DFT results

compound & space group & system & lab value & functional & remark & result \\
\hline
tetragonal Ni$_3$In & I4/mmm, no. 139 & - & Ni3In (P63/mmc): band gap = 0 eV (a metal, no gap) & PBEsol+SOC & - & calculated band gap 0.00 eV \\
triclinic Pb$_5$Sn$_2$Se$_7$ & P$\bar{1}$, no. 2 & neutral selenium vacancy (VSe) (next to 5 Pb and 1 Sn), 28-atom cell & - & PBEsol & - & mean outward shift of the defect site's first shell of neighbours -0.096 Å; largest shift of a host atom 0.175 Å \\
tetragonal BaSc$_2$Pt$_2$ & I4/mmm, no. 139 & zirconium on the scandium site (ZrSc), 1 in 10 & - & HSE06 & doubtful: it includes the strain energy of another functional's geometry & substitution energy 0.70 eV \\
monoclinic ZrCl$_2$I$_2$ & C2/c, no. 15 & - & - & rev-vdW-DF2 & - & formation energy -1.62 eV/atom \\